Formula & Space group & System & Method & Remark & Result & experimental value \\
\hline
SmCuO2 & R-3m & - & r2SCAN meta-GGA & - & D$_{calc}$ 6.20 g/cm^3; E$_{hull}$ (compound itself excluded from the hull) 35 meV atom⁻¹ & - \\
tetragonal AgCu$_{2}$Sc$_{3}$ & P4/mmm, No. 123 & - & r2SCAN+rVV10 & - & D$_{calc}$ 5.78 g/cm^3; E$_{hull}$ (compound itself excluded from the hull) 2 meV atom⁻¹; cohesive energy E$_{c}$ 4.27 eV atom⁻¹; electronic density of states at the Fermi level N(E$_{F}$) 0.65 per eV per atom & - \\
V3GaC & Cmcm & - & r2SCAN meta-GGA & - & shear modulus G 93 GPa; elastic modulus 241 GPa & - \\
orthorhombic Si$_{3}$Ta$_{2}$V$_{3}$ & Ibam, No. 72 & - & r2SCAN meta-GGA & - & shear modulus G 101 GPa; elastic modulus 262 GPa & - \\
Ti5Te4 & I4/m & - & r2SCAN+rVV10 & - & D$_{calc}$ 6.17 g/cm^3; E$_{hull}$ (compound itself excluded from the hull) -73 meV atom⁻¹; cohesive energy E$_{c}$ 4.64 eV atom⁻¹; electronic density of states at the Fermi level N(E$_{F}$) 0.49 per eV per atom & - \\
perovskite CaNbO$_{3}$ & - & - & r2SCAN meta-GGA & - & elongation of the crystal's equilibrium form 1.03; flatness of the crystal's equilibrium form 1.08; surface area fraction of the dominant form on the equilibrium crystal shape 19 %; mean surface energy of the equilibrium morphology 1.368 J m-2; 5 nm particle formation energy -2.929 eV atom⁻¹; sphericity of the Wulff shape 0.96 & - \\
rhombohedral Co$_{8}$VY$_{3}$ & R3m, No. 160 & neutral Y vacancy, Y-rich limit & r2SCAN meta-GGA & - & E$_{form}$ 1.54 eV & - \\
orthorhombic Ca$_{3}$Hf$_{2}$O$_{7}$ & Ccce, No. 68 & - & r2SCAN meta-GGA & - & total magnetic moment per atom 0.00 μ_B/atom & - \\
cubic Cu$_{8}$H & Fm$\bar{3}$m, No. 225 & NSP calculation & r2SCAN meta-GGA & - & D$_{calc}$ 8.99 g/cm^3; cohesive energy E$_{c}$ 3.67 eV atom⁻¹; electronic density of states at the Fermi level N(E$_{F}$) 0.253 per eV per atom & - \\
cubic As$_{26}$Ga$_{27}$N & F$\bar{4}$3m, No. 216 & - & HSE06 hybrid DFT & - & D$_{calc}$ 5.28 g/cm^3; E$_{hull}$ (compound itself excluded from the hull) 35 meV atom⁻¹ & - \\
(101) orthorhombic N$_{2}$TaZr$_{3}$ surface & Cmcm, No. 63 & - & r2SCAN meta-GGA & - & γ$_{surf}$ 2.09 J m-2 & - \\
Cd4TeS3 & I-42m & - & r2SCAN+rVV10 & - & enthalpy of formation -0.70 eV atom⁻¹ & - \\
trigonal BaK$_{2}$MgO$_{8}$P$_{2}$ & P$\bar{3}$m1, No. 164 & - & a hybrid's calculation of manganese's light (HSE06 ΔSCF on r2SCAN+U's structure, scaled to measurement) & - & emission energy E$_{em}$ of Mn²⁺ 2.21 eV & - \\
(011) triclinic K$_{2}$O$_{2}$Sn surface & P$\bar{1}$, No. 2 & - & r2SCAN+rVV10 & - & valence band maximum below the vacuum level 3.33 eV & - \\
(130) clinopyroxene O$_{3}$SiZn surface & C2/c, No. 15 & - & r2SCAN+rVV10 & - & γ$_{surf}$ 1.20 J m-2 & - \\
(010) orthorhombic Ba$_{3}$P$_{4}$ surface & Fdd2, No. 43 & - & r2SCAN+rVV10 & - & γ$_{surf}$ 0.64 J m-2 & - \\
orthorhombic Cd$_{2}$SSe$_{2}$Zn & Cmc2$_{1}$, No. 36 & - & HSE06 hybrid DFT & - & calculated E$_{g}$^dir 2.03 eV & - \\
rhombohedral InSb$_{3}$Te$_{6}$ & R3m, No. 160 & - & HSE06 hybrid DFT & - & calculated E$_{g}$^dir 0.57 eV & - \\
cubic OZn$_{3}$Zr$_{3}$ & Fd$\bar{3}$m, No. 227 & - & GGA-PBEsol & - & incompressibility 138 GPa & - \\
tetragonal Ag$_{8}$Ga$_{7}$LuS$_{32}$Zn$_{16}$ & I$\bar{4}$2m, No. 121 & - & r2SCANh & - & volume per atom 20.8 A^3/atom & - \\
BaLaAuS3 & Cmcm & - & r2SCAN meta-GGA & - & shear modulus G 21 GPa; elastic modulus 54 GPa & - \\
SmBiO2Br2 & P4mm & - & r2SCAN+rVV10 & 4f moments left out & total magnetic moment per atom 0.00 μ_B/atom & - \\
hexagonal S$_{2}$ScTl & P6$_{3}$/mmc, No. 194 & - & r2SCAN meta-GGA & - & enthalpy of formation -1.60 eV atom⁻¹ & - \\
HoZrAl4 & F-43m & - & r2SCAN meta-GGA & - & enthalpy of formation -0.58 eV atom⁻¹ & - \\
wurtzite InAs & P63mc & Cd on In's site & a hydrogen-like model (on r2SCAN's band mass) & a hydrogen-like estimate & E$_{A}$ − E$_{V}$ 0.04 eV; energy separation between the deepest defect level and the nearest band edge 0.04 eV & - \\
monoclinic Al$_{7}$Cu$_{8}$MnO$_{16}$ & C2/m, No. 12 & - & B3LYP & - & calculated E$_{gap}$ 2.50 eV & - \\
rhombohedral C$_{2}$NbTi & R$\bar{3}$m, No. 166 & dilute solid solution of hafnium & r2SCAN meta-GGA & - & E$_{sol}$(Hf) -1.97 eV; solution energy of Hf at the solubility limit 0.23 eV; ΔV per Hf atom 4.8 Å3 & - \\
orthorhombic AlAuLu & Pnma, No. 62 & - & r2SCAN meta-GGA & - & enthalpy of formation -0.84 eV atom⁻¹ & - \\
monoclinic Ag$_{2}$GeHgS$_{3}$Se & Pc, No. 7 & - & HSE06 hybrid DFT & - & calculated E$_{gap}$ 1.35 eV & - \\
CaZn(CO3)2 & R-3 & - & r2SCAN+rVV10 & - & volume per atom 10.6 A^3/atom & - \\
hexagonal O$_{9}$Sc$_{2}$Si$_{3}$ & P6$_{3}$/mcm, No. 193 & - & DD-r2SCANH & - & difference between the lowest direct and fundamental band gaps (E$_{dir}$ − E$_{g}$) in DD-r2SCANH 0.04 eV & - \\
tetragonal MoO$_{6}$Sr$_{2}$Zn & I4/m, No. 87 & - & HSE06 hybrid DFT & - & volume per atom 12.4 A^3/atom & volume 12.46 Å³/atom (diffraction) \\